Computed values

| compound | symmetry | functional | volume [Å³ per atom] | lab value |
|---|---|---|---|---|
| Pt3Ta | No. 59 | r²SCAN | 15.6 | volume = 15.39 Å³/atom (diffraction) |